How well do first-principles methods describe clathrate-I Ba4Cu3Ge20?

### Debye temperature
| source | value | notes |
|---|---|---|
| expt. | 283 K | clathrate, X-ray powder diffraction |
| expt. | 306 K | clathrate, calorimetric, heat capacity |
| expt. | 258 K | clathrate, single crystal, single-crystal X-ray diffraction |
| r²SCAN | 275 K | calculated |
| PBE+D3 | 251 K | calculated |
| RPBE | 233 K | calculated |
| revPBE+D3 | 253 K | calculated |
| vdW-DF2 | 205 K | calculated |
| GGA-PBE | 241 K | calculated |
| BLYP | 216 K | calculated |
| GGA-PBEsol | 254 K | calculated |
| DFT-LDA | 262 K | calculated |
| revPBE | 236 K | calculated |
| r2SCAN+rVV10 | 279 K | calculated |
| r2SCAN+D4 | 278 K | calculated |
| r2SCAN+D3 | 279 K | calculated |
| rev-vdW-DF2 | 248 K | calculated |

### Lattice constant a
| source | value | notes |
|---|---|---|
| expt. | 10.676 Å | diffraction |
| r²SCAN | 10.69 Å | calculated |
| HSEsol | 10.6 Å | calculated |
| DFT-LDA | 10.51 Å | calculated |
| HSE | 10.72 Å | calculated |
| PBE0 | 10.71 Å | calculated |
| r2SCAN+D3 | 10.62 Å | calculated |
| LAK | 10.89 Å | calculated |
| optB86b-vdW | 10.7 Å | calculated |
| GGA-PBE | 10.8 Å | calculated |
| revPBE | 10.89 Å | calculated |
| r2SCAN+D4 | 10.65 Å | calculated |
| B3LYP | 10.92 Å | calculated |
| GGA-PBEsol | 10.62 Å | calculated |
| MS2 | 10.6 Å | calculated |

### Volume
| source | value | notes |
|---|---|---|
| expt. | 22.53 Å³/atom | diffraction |
| SCAN | 22.32 Å³/atom | calculated |
| DFT-LDA | 21.48 Å³/atom | calculated |
| RPBE | 24.15 Å³/atom | calculated |
| r2SCAN+D3 | 22.21 Å³/atom | calculated |
| r2SCAN+rVV10 | 22.29 Å³/atom | calculated |
| GGA-PBE | 23.35 Å³/atom | calculated |
| HSEsol | 22.05 Å³/atom | calculated |
| GGA-PBEsol | 22.17 Å³/atom | calculated |
| r²SCAN | 22.6 Å³/atom | calculated |
| PBE0 | 22.73 Å³/atom | calculated |
| revPBE | 23.92 Å³/atom | calculated |
| HSE | 22.79 Å³/atom | calculated |
| LAK | 23.91 Å³/atom | calculated |
| rVV10 | 23.99 Å³/atom | calculated |